- dilithium tetrafluoroberyllate (Li2BeF4) [R-3, No. 148]: vdW-DF2 volume 11.2 Å³/atom; vs experimental value: volume 10.82 Å³/atom (diffraction)
- Ni3Ti-type ZrPd3: vdW-DF3-opt2 formation energy -0.86 eV/atom; vs experimental value: formation enthalpy -337.6 kJ/mol (powder, direct synthesis calorimetry)